Calculated properties

InGaPAs (Pmm2, #25); r2SCAN (remark: without LO-TO splitting); ω_max(Γ): 324 cm-1
w-AlN, +0.75% shear strain between [0001] and [1-100]; r2SCAN; calculated VBM–CBM gap: 4.9 eV [measured: unstrained AlN (P63mc): band gap = 6.0 eV (direct)]
Mg3ZnO4 (Cmmm, #65), at 8 GPa; DD-r2SCANH; calculated VBM–CBM gap: 7.3 eV
Cu2TlAlSe2S2 (P1, #1); HSE06; calculated VBM–CBM gap: 1.1 eV
Zr3GeO8 (Pmmm, #47); SOGGA11-X; calculated VBM–CBM gap: 5.2 eV
Ta3Mo2 (R-3m); HSE06; E_f: -0.2 eV atom⁻¹
SrCa2Se3 (P-3m1, #164); r2SCAN; minimum optical phonon frequency ω_min at the Γ point (imaginary modes negative): 86.25 cm-1; average lattice thermal conductivity at 300 K: 8.185 W/(m K); lattice thermal conductivity perpendicular to the c axis at 300 K: 8.181 W/(m K); lattice thermal conductivity κ_L along c at 300 K: 8.194 W/(m K); isotopically pure lattice thermal conductivity κ_pure at 300 K, averaged over x, y and z: 8.730 W/(m K)
delafossite AgAlO2 (R-3m), at 3 GPa; LC-ωPBE; calculated VBM–CBM gap: 8.4 eV [measured: AgAlO2 (3-layer polytype, R-3m) at ambient pressure: band gap = 3.2 eV (powder, diffuse reflectance)]
NiAg (R-3m, #166); r2SCAN; calculated density: 9.857 g/cm3; average nearest-neighbor distance ⟨d_NN⟩: 2.552 Å; unit-cell parameter a: 2.723 Å; c-axis length: 26.22 Å; ⟨d_NN⟩ (Ag site, 12-fold coordination): 2.782 Å
BaPtAu4 (Cmmm, #65), at 4 GPa; r2SCAN; minimum optical phonon frequency ω_min at the Γ point (imaginary modes negative): 52.15 cm-1
Sc2YN3 (Immm, #71); HSE06; calculated lowest direct bandgap: 1.537 eV
CoNiCu4 (P2/m, #10); PBEsol; electronic density of states near the Fermi level (within about 0.4 eV): 0.764 states/eV per atom; spin polarization near the Fermi level: -44.40 %; maximum zone-centre phonon frequency ω_max of the modelled cell: 284.3 cm-1; highest spin magnetic moment among all atomic sites: 1.511 μB; enthalpy of mixing ΔH_mix from the P-3m1 end members NiCu2 and CoCu2: 10.91 meV/atom